With GGA-PBEsol, we obtain for CaMg2CdO4 (space group Cmmm) a theoretical band gap Eg of 2.21 eV. Calculations on BaSiTe3 (space group C2/m) with AM05 yield a theoretical band gap Eg of 1.02 eV. Calculations on AgCl5FSnTl (space group P1) with HSE yield a theoretical band gap Eg of 3.68 eV. With r2SCANh, we obtain for C2SiTi (space group P-4m2) (under 1.5 GPa) a theoretical band gap Eg of 1.50 eV. When AlGa2N3 (alloy, P63mc) is measured, the band gap is 4.09 eV (film, photoluminescence peak). With r2SCAN+D4+SOC, we obtain for AlGa2N3 (space group C2221) a theoretical band gap Eg of 3.00 eV. With GGA-PBEsol, we obtain for Fe2O5 (space group C2/m) (with the lattice vectors of Ru2O5) a theoretical band gap Eg of 0.00 eV. Calculations on Br6LaRbTl2 (space group R3) with HSEsol yield a theoretical band gap Eg of 4.70 eV. With GGA-PBEsol, we obtain for InBN2 (space group P-4m2) a theoretical band gap Eg of 0.78 eV. In the lab, ZnSe0.5Te0.5 (alloy, F-43m) shows a band gap of 2.3 eV. With HSE, we obtain for SeTeZn2 (space group I-42d) a theoretical band gap Eg of 2.21 eV. With HISS, we obtain for Tl4AsBi3 (space group P-43m) a theoretical band gap Eg of 0.00 eV. Calculations on As2HgSr2 (space group Cmc21) with HSE yield a theoretical band gap Eg of 0.66 eV. Calculations on AlIn2N4Sc (space group Amm2) (under 4 GPa) with SCAN yield a theoretical band gap Eg of 1.69 eV.